Simulation summary

Au<sub>3</sub>Cu [P4/mmm]; r²SCAN; unit cell dimension a: 2.917 Å; unit cell dimension c: 7.536 Å; crystallographic density D<sub>x</sub>: 16.95 g cm⁻³; mean distance to the closest neighbouring atom: 2.729 Å
WOBr3 [C2/m], +2% uniaxial strain along [100]; r²SCAN+rVV10; unit cell dimension a: 13.34 Å; unit-cell edge length b: 3.758 Å; unit cell dimension c: 11.35 Å; crystallographic density D<sub>x</sub>: 5.804 g cm⁻³; mean distance to the closest neighbouring atom: 2.245 Å; minimum first-shell distance around Br: 2.419 Å; vs observed: unstrained WOBr3 (phase not stated): density = 5.87 g/cm³
Ga<sub>2</sub>SiTe [I-42d], -1% uniaxial strain along [001]; r²SCAN; unit cell dimension a: 5.926 Å; unit cell dimension c: 11.71 Å; crystallographic density D<sub>x</sub>: 4.767 g cm⁻³; mean distance to the closest neighbouring atom: 2.482 Å; minimum first-shell distance around Ga: 2.397 Å; maximum first-shell bond length around gallium: 2.397 Å
YBiV<sub>2</sub>O<sub>8</sub> [I-4m2]; r²SCAN; unit cell dimension a: 7.219 Å; unit cell dimension c: 6.361 Å; crystallographic density D<sub>x</sub>: 5.287 g cm⁻³; mean distance to the closest neighbouring atom: 1.817 Å
SnSi7 [P-4m2], -0.5% biaxial strain in the (001) plane; r²SCAN; unit cell dimension a: 3.920 Å; unit cell dimension c: 11.23 Å; crystallographic density D<sub>x</sub>: 3.034 g cm⁻³; mean distance to the closest neighbouring atom: 2.389 Å; minimum first-shell distance around Sn: 2.539 Å; maximum first-shell bond length around tin: 2.539 Å
InGaAl2N4 [R-3m], -1% uniaxial strain along [0001]; r²SCAN; unit cell dimension a: 3.003 Å; unit cell dimension c: 29.36 Å; crystallographic density D<sub>x</sub>: 6.398 g cm⁻³; mean distance to the closest neighbouring atom: 2.090 Å; minimum first-shell distance around N: 2.051 Å; maximum first-shell bond length around nitrogen: 2.259 Å
2H-vanadium disulfide; r²SCAN+D3(BJ); unit cell dimension a: 3.168 Å; unit cell dimension c: 12.06 Å; crystallographic density D<sub>x</sub>: 3.648 g cm⁻³; mean distance to the closest neighbouring atom: 2.351 Å
CoPdNi<sub>2</sub> [R3m], +2.4% biaxial strain in the (0001) plane; r²SCAN; unit cell dimension a: 2.640 Å; unit cell dimension c: 24.27 Å; crystallographic density D<sub>x</sub>: 9.616 g cm⁻³; mean distance to the closest neighbouring atom: 2.480 Å; minimum first-shell distance around Co: 2.427 Å; maximum first-shell bond length around cobalt: 2.640 Å
Ga<sub>7</sub>P<sub>2</sub>As<sub>5</sub> [R3m]; r²SCAN; unit cell dimension a: 3.963 Å; unit cell dimension c: 67.95 Å; crystallographic density D<sub>x</sub>: 4.983 g cm⁻³; mean distance to the closest neighbouring atom: 2.411 Å
2H-tungsten disulphide [P6<sub>3</sub>/mmc], -3% uniaxial strain along [1-100]; r²SCAN+D3(BJ); unit cell dimension a: 3.104 Å; unit cell dimension c: 12.45 Å; crystallographic density D<sub>x</sub>: 7.786 g cm⁻³; mean distance to the closest neighbouring atom: 2.381 Å; minimum first-shell distance around W: 2.381 Å; maximum first-shell bond length around tungsten: 2.406 Å; vs observed: unstrained WS2 (hexagonal 2H, P63/mmc): a = 3.153, c = 12.343 Å (powder, 300 K, X-ray PDF refinement); unstrained WS2 (hexagonal, P63/mmc): density = 7.5 g/cm³ (298 K)
ZrTiTe<sub>4</sub> [P2/m], +2.4% biaxial strain in the (100) plane; r²SCAN+D3(BJ); unit cell dimension a: 6.515 Å; unit-cell edge length b: 3.980 Å; unit cell dimension c: 6.899 Å; crystallographic density D<sub>x</sub>: 6.030 g cm⁻³; mean distance to the closest neighbouring atom: 2.822 Å; minimum first-shell distance around Te: 2.805 Å; vs observed: ZrTiTe4 (P2/m): c = 6.55 Å (X-ray diffraction, on the paper's own axes)
Sc<sub>3</sub>As<sub>2</sub>S [Immm], at 20 GPa; r²SCAN; unit cell dimension a: 3.619 Å; unit-cell edge length b: 5.125 Å; unit cell dimension c: 10.86 Å; crystallographic density D<sub>x</sub>: 5.222 g cm⁻³; mean distance to the closest neighbouring atom: 2.549 Å; minimum first-shell distance around Sc: 2.535 Å
VPd2Cd [Cmmm]; r²SCAN; unit cell dimension a: 3.968 Å; unit-cell edge length b: 3.988 Å; unit cell dimension c: 7.767 Å; crystallographic density D<sub>x</sub>: 10.17 g cm⁻³; mean distance to the closest neighbouring atom: 2.701 Å; mean separation ⟨d⟩ between cadmium and its 12 closest neighbors: 2.868 Å
LaSeCl [F-43m]; HSE; unit cell dimension a: 7.013 Å; crystallographic density D<sub>x</sub>: 4.878 g cm⁻³; mean distance to the closest neighbouring atom: 3.037 Å
1T-hafnium ditelluride, at 1.5 GPa; r²SCAN+D3(BJ); unit cell dimension a: 3.929 Å; unit cell dimension c: 6.561 Å; crystallographic density D<sub>x</sub>: 8.209 g cm⁻³; mean distance to the closest neighbouring atom: 2.865 Å; minimum first-shell distance around Hf: 2.865 Å; maximum first-shell bond length around hafnium: 2.865 Å; vs observed: HfTe2 (1T, P-3m1) at ambient pressure: a = 3.95, c = 6.69 Å
Pt<sub>3</sub>Au<sub>6</sub>ZnHg<sub>2</sub> [Cmm2], +1% biaxial strain in the (100) plane; r²SCAN; unit cell dimension a: 4.037 Å; unit-cell edge length b: 12.52 Å; unit cell dimension c: 8.217 Å; crystallographic density D<sub>x</sub>: 17.87 g cm⁻³; mean distance to the closest neighbouring atom: 2.775 Å; minimum first-shell distance around Hg: 2.833 Å
TiNbSe4 [P2/m]; r²SCAN+D3(BJ); unit cell dimension a: 6.134 Å; unit-cell edge length b: 3.504 Å; unit cell dimension c: 6.083 Å; crystallographic density D<sub>x</sub>: 5.800 g cm⁻³; mean distance to the closest neighbouring atom: 2.559 Å; mean separation ⟨d⟩ between titanium and its 6 closest neighbors: 2.554 Å
Al<sub>3</sub>NP<sub>2</sub> [Imm2], at 10 GPa; HSE; unit cell dimension a: 3.496 Å; unit-cell edge length b: 10.68 Å; unit cell dimension c: 4.895 Å; crystallographic density D<sub>x</sub>: 2.851 g cm⁻³; mean distance to the closest neighbouring atom: 2.017 Å; minimum first-shell distance around N: 1.865 Å
CaPd2P2 [P4/mmm]; r²SCAN; unit cell dimension a: 4.104 Å; unit cell dimension c: 5.006 Å; crystallographic density D<sub>x</sub>: 6.199 g cm⁻³; mean distance to the closest neighbouring atom: 2.494 Å
SrCa2P2 [P-3m1]; r²SCAN; unit cell dimension a: 4.705 Å; unit cell dimension c: 7.492 Å; crystallographic density D<sub>x</sub>: 2.655 g cm⁻³; mean distance to the closest neighbouring atom: 2.924 Å
MnFe<sub>2</sub>Al<sub>3</sub> [P4/mmm]; GGA-PBEsol; unit cell dimension a: 2.849 Å; unit cell dimension c: 8.755 Å; crystallographic density D<sub>x</sub>: 5.784 g cm⁻³; mean distance to the closest neighbouring atom: 2.463 Å; minimum first-shell distance around Mn: 2.562 Å; maximum first-shell bond length around manganese: 2.953 Å
InGa<sub>2</sub>AlAs<sub>4</sub> [Pmm2], -1.6% biaxial strain in the (001) plane; HSE; unit cell dimension a: 4.020 Å; unit-cell edge length b: 4.024 Å; unit cell dimension c: 11.78 Å; crystallographic density D<sub>x</sub>: 5.063 g cm⁻³; mean distance to the closest neighbouring atom: 2.473 Å; minimum first-shell distance around As: 2.449 Å
ScCuSi [P6<sub>3</sub>/mmc], +0.8% biaxial strain in the (0001) plane; r²SCAN; unit cell dimension a: 4.070 Å; unit cell dimension c: 6.684 Å; crystallographic density D<sub>x</sub>: 4.732 g cm⁻³; mean distance to the closest neighbouring atom: 2.527 Å; minimum first-shell distance around Sc: 2.883 Å; maximum first-shell bond length around scandium: 2.883 Å; vs observed: unstrained ScCuSi (TiNiSi type, Pnma): density = 4.81 g/cm³ (X-ray density, X-ray diffraction)
WAlO<sub>4</sub> [C2/m]; r²SCAN; unit cell dimension a: 9.112 Å; unit-cell edge length b: 5.720 Å; unit cell dimension c: 4.560 Å; crystallographic density D<sub>x</sub>: 7.686 g cm⁻³; mean distance to the closest neighbouring atom: 1.897 Å; conventional unit cell angle β: 92.32 °; vs observed: a = 9.069, b = 5.705, c = 4.541 Å (X-ray diffraction, on the paper's own axes), density = 7.69 g/cm³ (single crystal)
Al<sub>2</sub>B<sub>6</sub>N<sub>5</sub>P<sub>3</sub> [P3m1], -4.5% biaxial strain in the (0001) plane; r²SCAN; unit cell dimension a: 2.820 Å; unit cell dimension c: 19.95 Å; crystallographic density D<sub>x</sub>: 3.406 g cm⁻³; mean distance to the closest neighbouring atom: 1.678 Å; minimum first-shell distance around N: 1.545 Å; maximum first-shell bond length around nitrogen: 1.849 Å
ZrTi2Te6 [P-31m]; rVV10; unit cell dimension a: 6.759 Å; unit cell dimension c: 6.638 Å; crystallographic density D<sub>x</sub>: 6.023 g cm⁻³; mean distance to the closest neighbouring atom: 2.829 Å
CaLa<sub>2</sub>Ga<sub>3</sub> [P4/mmm]; r²SCAN; unit cell dimension a: 3.711 Å; unit cell dimension c: 11.34 Å; crystallographic density D<sub>x</sub>: 5.605 g cm⁻³; mean distance to the closest neighbouring atom: 3.213 Å; minimum first-shell distance around Ca: 3.151 Å; maximum first-shell bond length around calcium: 3.151 Å
LaTaN<sub>2</sub>O [Ima2]; GGA-PBEsol; unit cell dimension a: 7.861 Å; unit-cell edge length b: 5.766 Å; unit cell dimension c: 5.739 Å; crystallographic density D<sub>x</sub>: 9.291 g cm⁻³; mean distance to the closest neighbouring atom: 2.092 Å
Ge<sub>2</sub>STe<sub>3</sub> [Cm], +0.8% biaxial strain in the (001) plane; r²SCAN+D3(BJ) (remark: doubtful: a label or description may not fit the structure that was computed); unit cell dimension a: 11.64 Å; unit cell dimension c: 6.662 Å; crystallographic density D<sub>x</sub>: 4.528 g cm⁻³; mean distance to the closest neighbouring atom: 2.426 Å; minimum first-shell distance around Ge: 2.259 Å; maximum first-shell bond length around germanium: 2.259 Å
SrAl<sub>4</sub>S<sub>7</sub> [C2/c], +2% uniaxial strain along [010]; r²SCAN; unit cell dimension a: 16.36 Å; unit-cell edge length b: 11.11 Å; unit cell dimension c: 6.800 Å; crystallographic density D<sub>x</sub>: 2.354 g cm⁻³; mean distance to the closest neighbouring atom: 2.295 Å; minimum first-shell distance around Sr: 2.943 Å
zinc cyanamide [I-42d]; r²SCAN; unit cell dimension a: 8.786 Å; unit cell dimension c: 5.411 Å; crystallographic density D<sub>x</sub>: 3.352 g cm⁻³; mean distance to the closest neighbouring atom: 1.412 Å; minimum first-shell distance around N: 1.223 Å; maximum first-shell bond length around nitrogen: 1.223 Å; vs observed: a = 8.805, c = 5.433 Å (single crystal, 293 K, single-crystal X-ray diffraction)
rhombohedral barium titanium oxide; GGA-PBEsol; unit cell dimension a: 5.635 Å; unit cell dimension c: 6.923 Å; crystallographic density D<sub>x</sub>: 6.102 g cm⁻³; mean distance to the closest neighbouring atom: 2.064 Å; vs observed: a = 5.654, c = 6.954 Å (diffraction); BaTiO3 (phase II): density = 6.02 g/cm³ (calculated density, as from X-ray cell)